Simulation summary

Task: estimate the vdW-DF result for Ti4IrCo (space group P4/mmm) (+2.4% shear strain between [100] and [001]) (remark: doubtful).
Answer: net magnetization 0.0 μB per atom

Q: What does DFT (PBEsol) give for cesium rubidium gold fluoride (Cs₂RbAuF₆) (space group Fm3̄m)?
A: The average volume per atom is 21 Å3/atom.

Q: What does HSE06 hybrid DFT give for HfSiO₄ (space group Cmmm)?
A: The mass density is 7.465 g/cm^3, the average distance from each atom to its closest neighbor is 1.840 Å, the lattice parameter along the a axis is 6.297 Å, the unit cell dimension b is 6.492 Å, the lattice constant c is 2.945 Å and the mean bond length between the Si site and its 6 nearest neighbours is 1.834 Å.
As measured, HfSiO4 (zircon type (hafnon), I41/amd) has a density of 6.97 g/cm³ (synthetic).

Task: estimate the r2SCAN meta-GGA result for the Pt-Pd-Al compound PtPd₂Al (space group Fmmm) (ε_[100] = +1%, uniaxial).
Answer: lattice parameter along the a axis 7.640 Å, unit cell dimension b 7.679 Å, lattice constant c 8.007 Å, mass density 12.30 g/cm^3, average distance from each atom to its closest neighbor 2.562 Å and minimum first-shell distance around Pd 2.516 Å

Task: estimate the PBEsol+D3(BJ) result for Sb (space group Imma).
Answer: computed band gap 0.0 eV
Experiment gives Sb (amorphous) a band gap of 0.1 eV.

Q: What does MACE-MPA-0 (machine-learned potential) give for V2Mn3CoSn2 (space group R3m)?
A: The compression modulus is 128 GPa.

Q: What does EAM (force field) give for Au6CuAl2 (space group C2/m) (remark: without LO-TO splitting)?
A: The highest optical phonon frequency at Γ is 236 cm^-1.

Task: estimate the WC result for Ba3Sc2Bi4 (space group C2/m) (remark: doubtful: it includes the strain energy of another functional's geometry).
Answer: formation energy per atom -0.9 eV/atom

Task: estimate the r²SCAN+SOC result for Fe2WCSn (space group P4/mmm).
Answer: computed band gap 0.0 eV

Task: estimate the DFT (PBEsol) result for Lu₅CuSe₆S₂ (space group R3m).
Answer: hole effective mass mh* harmonically averaged over directions 0.797 m0

Q: What does DFT (PBEsol) give for ordered CaS₀.₈Se₀.₂ (space group C2/m)?
A: The average volume per atom is 23 Å3/atom.

Q: What does PET-OMat-S (machine-learned potential) give for Pb₄SnS₂Se₃ (space group R3̄m)?
A: The average volume per atom is 28 Å3/atom.

Q: What does HSE06 hybrid DFT give for the V-Mo compound VMo₅ (space group Cmmm)?
A: The average volume per atom is 15 Å3/atom.

Task: estimate the ωB97X result for SbB₃N₄ (space group Cm) (with the lattice vectors of AlB₃N₄).
Answer: computed band gap 5.3 eV

Q: What does PET-OMat-S (machine-learned potential) give for SrAg2SnS3Se (space group P1) (+0.75% uniaxial strain along [010])?
A: The strain energy is 0.099 meV per atom and the uniaxial stress σ (positive in tension) is 0.158 GPa.

Q: What does DFT (PBEsol) give for the Co-Ni compound CoNi (space group Pmma) (at 20 GPa)?
A: The electronic DOS in a window of about ±0.2 eV centered on the Fermi energy is 0.992 states/eV per atom, the mean magnitude of the group velocity on the Fermi surface is 2.710 10⁵ m/s, the spin polarization near the Fermi level is -71.22 %, the maximum local spin moment is 1.619 μ_B and the mL (most magnetic element) is 0.061 μ_B.
In experiments on CoNi (Fm-3m) at ambient pressure, the ordered moment is 1.8 μB (for Co, neutron diffraction).

Q: What does HSE06 hybrid DFT give for Li2SiS3 (space group Cmc21)?
A: The average volume per atom is 19 Å3/atom.

Q: What does HSE06 hybrid DFT give for lanthanum cobalt platinum silicide (LaCoPtSi₂) (space group P4/nmm) (ferromagnetically ordered) (remark: doubtful: it includes the strain energy of another functional's geometry)?
A: The formation energy per atom is -0.9 eV/atom.

Task: estimate the PET-OMat-S (machine-learned potential) result for the Pd-Au-Al compound Pd₂Au₂Al (space group I4/mmm).
Answer: lowest optical-branch frequency at the BZ center (negative for an imaginary mode) 63.75 cm^-1

Task: estimate the r2SCAN meta-GGA result for the Y-Pt compound Y₂Pt (space group Pnma) (+2% (100) biaxial strain, out-of-plane dimension fixed).
Answer: average distance from each atom to its closest neighbor 2.834 Å, minimum first-shell distance around Y 2.818 Å and distance from yttrium to the furthest atom in its first coordination sphere 3.076 Å

Q: What does MACE-MPA-0 (machine-learned potential) give for Re3MoO12 (space group Pmmm) (remark: without LO-TO splitting)?
A: The highest optical phonon frequency at Γ is 839 cm^-1.

Q: What does vdW-DF2 give for rhombohedral Ba₂BiSbO₆ ((0001) plane strained biaxially by -0.5%)?
A: The average volume per atom is 17 Å3/atom.
Experimentally, unstrained Ba2BiSbO6 (R-3) has a volume of 15.66 Å³/atom (diffraction).

Task: estimate the DFT (PBEsol) result for Sr2GaSiAs (space group P21/m).
Answer: formation energy per atom -0.6 eV/atom

Task: estimate the OFR2 result for In₂Ga₄Te₅Se (space group Cm).
Answer: computed band gap 1.0 eV

Q: What does DFT (PBEsol) give for CsLaSn2O6 (space group P4/mmm) (-0.5% uniaxial strain along [001])?
A: The average volume per atom is 14 Å3/atom.

Task: estimate the DFT (PBEsol) result for the Co-Pd-In compound CoPd₃In₂ (space group Cm).
Answer: mean bond length between the Pd site and its 12 nearest neighbours 2.825 Å

Q: What does SevenNet-0 (machine-learned potential) give for calcium cobalt copper boride (CaCo₃CuB) (space group P6/mmm)?
A: The formation energy per atom is -0.2 eV/atom.

Q: What does HSE06+BSE give for wolframite-type MgWO4 (space group P2/c) (-1% uniaxial strain along [010])?
A: The Eb^exc of the direct-exciton ground state is 1.156 eV, the excitation energy of the lowest-lying bright excitonic state is 4.028 eV and the refractive index at λ = 589 nm from the Bethe–Salpeter equation is 2.196.
In experiments on unstrained MgWO4 (P2/c), the refractive index is 1.988 (at 633 nm, least principal value, prism coupler).

Task: estimate the DFT (PBEsol) result for lead bromide (PbBr₂) (space group Pnma) (with the lattice vectors of PbCl₂).
Answer: average distance from each atom to its closest neighbor 2.959 Å and mean distance between the Br site and its first-shell neighbors 3.009 Å

Task: estimate the WC result for the Mg-Pt-Ni-In compound MgPtNiIn (space group F4̄3m) (at 8 GPa).
Answer: computed band gap 0.0 eV

Q: What does revTPSS give for Mg2PbZn2Te5 (space group I-4m2) (remark: doubtful: it includes the strain energy of another functional's geometry)?
A: The formation energy per atom is -0.5 eV/atom.

Q: What does DFT (PBEsol) give for indium gallium scandium nitride (InGa₂Sc₃N₆) (space group Amm2)?
A: The average electron effective mass is 0.10 m0.